Calculated properties

Formula, Symmetry, System, experimental value, Theory, Remark, Result
ZnGaAl₂, R3m, -, -, G0W0@r²SCAN, -, τe at 2 eV (G₀W₀) 14.0 fs; G₀W₀ IMFP for 2 eV electrons 21.9 nm; G₀W₀ IMFP for 5 eV electrons 4.5 nm; G0W0 quasiparticle lifetime of holes 2 eV below the Fermi level 11.1 fs; hole IMFP at 2 eV (G0W0) 15.3 nm
LuPtSn, P6̄2m, (112̄1) facet, -, r²SCAN, -, surface formation energy 1.14 J/m2
RbCu₃Sc₂Te₅, Cmcm, temperature: 300, -, Boltzmann equation in the hybrid HSE06, -, mean relative phonon linewidth at 300 K (HSE06) 9.8 %
LiBeP, P4/nmm, -, -, TASK, -, theoretical Eg^dir − Eg (TASK) 0.46 eV
Sr₂CaWO₆, P2₁/c, (111̄) facet, -, r²SCAN, -, surface formation energy 1.13 J/m2
Ag₄Au₃Cd₄, Immm, -, -, "r²SCAN, with independent particles", -, "extinction coefficient κ of the film at a wavelength of 248 nm 1.57; n (film, λ = 248 nm) 1.05"
SbTe, Fm3̄m, -, -, r²SCAN+rVV10, -, compression modulus 58 GPa
KBC₅, Amm2, temperature: 300, -, "Boltzmann equation in PET-MAD, on a structure that the potential relaxed and DFT didn't", -, "Tr(κL)/3 at 300 K (BTE, ML interatomic potential) 68.10 W/mK; phonon thermal conductivity in the direction of highest conductivity at 300 K from Boltzmann transport calculations with an ML potential 102.73 W/mK; LTC in the most thermally resistive direction at 300 K from the phonon Boltzmann equation with MLIP force constants 6.32 W/mK; κph anisotropy ratio (max/min, 300 K, MLFF + BTE) 16.25; average lattice thermal conductivity without isotope scattering at 300 K from the Boltzmann transport equation with a machine-learned interatomic potential 75.33 W/mK; mode-averaged relative phonon linewidth ⟨Γ/ω⟩ (MLFF + BTE, 300 K) 1.03 %"
CsAu, Fm-3m, -, -, r²SCAN, -, compression modulus 10 GPa
Fe₃Co₄Ga, Im3̄m, -, -, r²SCAN, -, mean atomic volume 11.4 A^3/atom
lutetium tantalate (LuTaO₄), P2/c, -, "electronic permittivity = 4.18 (M'-type fergusonite, P2/a, ceramic, 300 K, infrared reflectivity fit)", HSE, -, ε∞ 4.07; lowest zone-centre optical mode frequency 84 cm⁻¹; frequency of the highest optical mode at the Γ point (LO–TO splitting included) 832 cm⁻¹
Mg₂Zr₆N₇H, Fm3̄m, -, -, r²SCAN, -, shear elastic modulus 131 GPa; Young's modulus 329 GPa
rhombohedral nickel trifluoride, R3̄c, -, -, "r²SCAN, from the optical spectrum", -, Drude plasma energy ħω_p 2.54 eV
Tl₈Cd₃Zn₉Te₁₆, P2, -, -, r²SCAN, -, crystal density 6.60 g/cm3; energy relative to competing phases 63 meV per atom; energy of cohesion 2.37 eV atom⁻¹
Be₄WO₇, F4̄3m, -, -, r²SCAN, -, E_form -2.72 eV atom⁻¹
ZnAl₂TiN₄, Pc, -, -, r²SCAN, without LO-TO splitting, highest optical phonon frequency at Γ 776 cm⁻¹
Tl2Hg4GaCl9, P-1, -, -, HSEsol, -, net magnetic moment μ 0.00 μ_B/atom
TlB4N4, P2/m, -, -, "r²SCAN+rVV10, for the best-conducting or the mean polarisation", -, "interband onset energy (interband ε₂ = 1, best-conducting or average polarisation) 0.99 eV; lowest plasmon energy for the most conductive or the average polarisation 2.72 eV"
Be₂GeO₄, Pnma, temperature: 300, -, Boltzmann equation in PBEsol, -, "mean κL at 300 K (BTE, PBEsol) 39.77 W/mK; lattice thermal conductivity along the least conductive direction at 300 K (BTE, PBEsol) 32.01 W/mK; max/min anisotropy ratio of κ_lat at 300 K from Boltzmann transport calculations using the PBEsol functional 1.54; phonon ⟨Γ/ω⟩ at 300 K (PBEsol, BTE) 0.45 %; relative contribution of phonon coherences to the lattice thermal conductivity at 300 K (BTE, PBEsol) 0.83 %"
Zr4CN2Cl2, P-3m1, -, -, r²SCAN+D4, -, net magnetic moment μ 0.00 μ_B/atom
MgBeS₂, I4̄2d, -, -, HSEsol, -, theoretical band gap Eg 3.96 eV
BaSrLa₂O₄, P4/mmm, (112) facet, -, r²SCAN, -, surface formation energy 0.73 J/m2
Zn₂AlO₂N, Cmc2₁, -, -, r²SCAN, -, compression modulus 164 GPa
Sr2CaSn6N6, R-3, -, -, r²SCAN, -, crystal density 5.82 g/cm3; energy relative to competing phases 115 meV per atom; energy of cohesion 3.91 eV atom⁻¹
NiPdSi, P-62m, -, -, r²SCAN, -, mean atomic volume 12.4 A^3/atom
BaSrCu₂As₂, P3̄m1, -, -, r²SCAN, -, compression modulus 61 GPa
tetragonal chalcocite (copper(I) sulfide), -, temperature: 300, "Cu2S (phase not stated): thermal conductivity = 0.00418 W/(cm K), or 0.418 W/(m K) (293.2 K, electrical conductivity 370 S/cm)", Boltzmann equation in PBEsol, -, "mean κL at 300 K (BTE, PBEsol) 1.42 W/mK; lattice thermal conductivity along the least conductive direction at 300 K (BTE, PBEsol) 1.22 W/mK; max/min anisotropy ratio of κ_lat at 300 K from Boltzmann transport calculations using the PBEsol functional 1.25; phonon ⟨Γ/ω⟩ at 300 K (PBEsol, BTE) 5.18 %; relative contribution of phonon coherences to the lattice thermal conductivity at 300 K (BTE, PBEsol) 15.85 %"
Cu13Al2SnS16, I-42m, -, -, OFR2, -, E_form -0.43 eV atom⁻¹
Ru₂B, P6₃/mmc, -, -, r²SCAN, -, shear elastic modulus 160 GPa; Young's modulus 412 GPa
CsV4S8, C2, -, -, r²SCAN, -, net magnetic moment μ 0.00 μ_B/atom
ZnGa₂GeN₄, Pmc2₁, -, "ZnGa2GeN4 (alloy, P63mc): band gap = 3.02 eV", r²SCAN, -, theoretical minimum direct energy gap 2.21 eV
AgRh₂Ir₃Sb₄Se₈, P3̄, -, -, r²SCAN+rVV10, -, net magnetic moment μ 0.00 μ_B/atom